Crystal; Space group; Method; Average volume per atom [Å3/atom]; measured
LuOI; P4/nmm, tetragonal; r2SCAN+D4; 23; volume = 22.80 Å³/atom (293 K, diffraction)
K2NiP2; Cmcm, orthorhombic; DFT (r2SCAN); 23; volume = 24.76 Å³/atom (diffraction)
Ag3SeBr; R3m, rhombohedral; r2SCAN+rVV10; 24; -
SrGaF; Cmcm; DFT (r2SCAN); 22; -